crystal; space group; case; method; remark; result; experiment
AgCu2SbO4; C2/c, no. 15; -; r2SCAN+rVV10; -; atomic volume 11.9 Å^3/atom; -
IrOs2O6; P4_2/mnm, no. 136; -; DFT (r2SCAN); -; atomic volume 10.6 Å^3/atom; -
Sn2GeAs4; Pc, no. 7; -; r2SCAN+rVV10; -; atomic volume 26.0 Å^3/atom; -
MnZr3N5; Cm, no. 8; -; DFT (r2SCAN); -; atomic volume 12.4 Å^3/atom; -
ThFe; Cmcm, no. 63; -; r2SCAN with spin-orbit coupling, self-consistent; -; "self-consistent r2SCAN magnetocrystalline anisotropy constant K 1.13 MJ/m³; MCA energy per magnetic atom calculated self-consistently with r²SCAN 0.321 meV"; -
NbFeSb; F-43m, no. 216; -; DFT (r2SCAN); -; atomic volume 17.3 Å^3/atom; -
Cu2Zn3S4; P-4m2, no. 115; -; r2SCAN+rVV10; -; magnetization M 0.00 μ_B/atom; -
Mn3Si; Pm-3n, no. 223; -; DFT (PBEsol); the magnetic order is undecided; magnetization M 0.00 μ_B/atom; -
VH; I-4m2, no. 119; ISPIN = 1; DFT (r2SCAN); -; atomic volume 7.8 Å^3/atom; -
HfSiF8; P-4; -; r2SCAN+rVV10; -; magnetization M 0.00 μ_B/atom; -
Heusler Co2MnSi; -; -; DFT (r2SCAN); -; ΔHf -0.49 eV/atom; formation enthalpy -169 kJ/mol (at 298 K, by direct synthesis calorimetry)
Cu5InO4; P2_1/c, no. 14; -; r2SCAN+rVV10; -; ΔHf -0.80 eV/atom; -
K2VO(SeO4)2; Cc, no. 9; -; DFT (r2SCAN); -; atomic volume 14.0 Å^3/atom; -
ZrVTe4; P-1, no. 2; -; r2SCAN+rVV10; the magnetic order is undecided; magnetization M 0.25 μ_B/atom; -
(100)-oriented L10 FeNi surface; -; -; DFT (r2SCAN); -; γ_surf 2.57 J/m^2; -
La2Ge2VN5; P-42_1m, no. 113; -; DFT (r2SCAN); -; "ρ 5.59 g/cm³; energy above the lowest-energy combination of other phases 107 meV per atom; crystal binding energy relative to isolated atoms 5.40 eV/atom"; -
K3CaY3Te7; R3m, no. 160; -; r2SCAN+rVV10; -; K0 32 GPa; -
(11-1)-oriented ScCrO2 surface; P2/c, no. 13; -; DFT (r2SCAN); -; E_vac − E_VBM 3.59 eV; -
(311)-oriented ScMgCu4 surface; F-43m, no. 216; -; DFT (r2SCAN); -; γ_surf 1.59 J/m^2; -
ZnNi2ZrO5; Pc; -; r2SCAN+U; -; ΔHf -2.15 eV/atom; -
Zn4BeO5; P2_1, no. 4; -; DFT (r2SCAN); -; ΔHf -1.88 eV/atom; -
Bi2GeS5; P2_1/c, no. 14; -; r2SCAN+rVV10; -; atomic volume 26.5 Å^3/atom; -
AcCoNi4; P-6m2; -; DFT (PBEsol); -; K0 143 GPa; -
Sc7Zr2S11; C2/m, no. 12; -; r2SCAN+rVV10; -; atomic volume 18.9 Å^3/atom; -
Pb2ScOsO6; R3, no. 146; -; hybrid DFT (HSE06); -; calculated min. direct gap 2.41 eV; -
MgGaCl3; R3c, no. 161; -; DFT (r2SCAN); -; ΔHf -1.55 eV/atom; -
Ca2Ga(CN2)2N; Cm, no. 8; -; PET-MAD, harmonic, on a structure that the potential relaxed and DFT didn't; -; "MLIP-predicted lowest ω_opt(Γ) (< 0 if imaginary) 8 cm^-1; MLIP highest zone-center phonon frequency without the non-analytical correction 2095 cm^-1; MLIP-predicted frequency of the softest cell-doubling mode (negative for an unstable mode) 3 cm^-1; most negative phonon frequency (MLIP, 0 if no imaginary modes) 0 cm^-1; MLIP maximum phonon frequency 2145 cm^-1; ⟨ωph⟩ (ML potential) 501 cm^-1"; -
BaCr2Te4; P-1; -; r2SCAN+rVV10; -; atomic volume 32.1 Å^3/atom; -
NiHf2O6; P-1; -; r2SCAN+U; -; calculated min. direct gap 0.67 eV; -
Tl4SnS4; C2/m, no. 12; -; r2SCAN+rVV10; -; atomic volume 26.1 Å^3/atom; Tl4SnS4 (P21/c): volume 28.52 Å³/atom (293 K, diffraction)
SrMn2Co2Al2Ge2; I4mm; -; DFT (r2SCAN); -; "maximum on-site magnetic moment 3.47 Bohr magnetons; volume magnetization μ0M 0.00 T; spin polarization ratio at the Fermi energy (absolute value) 0.00 %; FM stabilisation energy against the most favourable competing order -51 meV per magnetic atom"; -
ZnVN2; Pna2_1, no. 33; -; DFT (r2SCAN); -; ΔHf -0.68 eV/atom; -